Computed values

| formula | space group | system | theory | remark | magnetic moment per atom [μ_B/atom] | experiment |
|---|---|---|---|---|---|---|
| VPd3 | Pm-3m | +2.25% uniaxial strain along [111], other dimensions held | r2SCAN+SOC | not the ground state | 0.34 | - |
| tetragonal Sr₂Fe₂OS₂Cl₂ | I4/mmm | [001] axis strained uniaxially by -1% | HSE | - | 0.89 | - |
| tetragonal GdAsO₄ | I4₁/amd | shear strain of +3.38% between the [110] and [001] directions | PBEsol+U+SOC | - | 1.16 | - |
| tetragonal Co₃RuPd₄Si₄ | I4̄2m | - | HSE12s | doubtful: the cell isn't fully relaxed | 0.41 | - |
| L10 CoPd | - | - | r²SCAN | - | 1.19 | CoPd (alloy, Fm-3m): saturation moment per atom 1.165 μB (magnetic induction) |
| tetragonal TiCo₂Al₂ | I4/mmm | - | r²SCAN | - | 0.66 | - |
| HfNb2V3N6 | P312 | - | DFT-LDA | - | 0.00 | - |
| 1T-VS2 | P-3m1 | +2.25% shear strain between [11-20] and [0001] | rVV10 | - | 0.19 | - |
| YCo | Cmcm | on the lattice of YGe | GGA-PBEsol | - | 0.21 | YCo (amorphous): saturation moment per atom 0.3 μB (film, 4.2 K) |
| cubic Gd₃ScO | Pm3̄m | (001) biaxial strain, ε_∥ = +2.4%, ε_⊥ = 0 | GGA-PBEsol | not the ground state | 4.35 | - |
| orthorhombic Gd₂MnFe₂ | Immm | - | GGA-PBEsol | - | 2.60 | - |
| tetragonal CoAlGe | P4/nmm | (110) biaxial strain, ε_∥ = +2%, ε_⊥ = 0 | DFT-LDA | - | 0.14 | - |